r2SCAN run on monoclinic CdSbS2Br [C2/m] finished: atomic volume = 25.2 Å³ per atom [lab value: volume = 24.56 Å³/atom (293 K, diffraction)]
AM05+SOC run on PbSnPSb [R3m] finished: DOS within ~0.2 eV of E_F = 0.431 states/eV per atom, average v_F = 6.941 10⁵ m/s
PBE run on monoclinic Cs2SiS4 [C2/m] finished: formation energy per atom = -1.13 eV atom⁻¹
SevenNet-l3i5 (machine-learned potential) run on PtIrGeSi [Pm] (remark: without LO-TO splitting) finished: highest optical phonon frequency at Γ = 362 1/cm
r²SCAN+rVV10 run on rhombohedral GaB4N5 [R3m], +2% (10-10) biaxial strain finished: harmonic average of the effective mass of holes over crystal directions = 0.864 mₑ
PBE run on MgCdZn2Te4 [P3m1] finished: atomic volume = 32.4 Å³ per atom
SevenNet-0 (machine-learned potential) run on orthorhombic MoFeNi2P2 [Amm2], +1% (001) biaxial strain finished: energy relative to the unstrained structure = 1.694 meV atom⁻¹, half-trace of the in-plane stress tensor (compression negative) = 2.348 GPa
PBE run on rhombohedral ordered Ga1.5Al0.5O3 [R3] finished: theoretical VBM–CBM gap = 3.31 eV [lab value: Ga1.5Al0.5O3 (alloy, monoclinic beta, C2/m): band gap = 5.15 eV (film, XPS energy loss onset)]
HSE06 run on WSeTe, 2D form finished: theoretical direct band gap = 1.830 eV
GLLB-SC run on rhombohedral Li8GeO6 [R-3], +0.8% (0001) biaxial strain finished: effective mass of electrons = 0.73 mₑ
PET-OMAD-S (machine-learned potential) run on hexagonal LuGaO3 [P63/mmc], +0.5% (0001) biaxial strain finished: energy relative to the unstrained structure = 0.518 meV atom⁻¹, half-trace of the in-plane stress tensor (compression negative) = 1.325 GPa
r2SCAN run on tetragonal K2PdH4 [I4/mmm] finished: lattice constant a = 5.826 Å, cell parameter along the c axis = 7.609 Å, mass per unit volume = 2.426 g/cm³, mean nearest-neighbour distance = 1.987 Å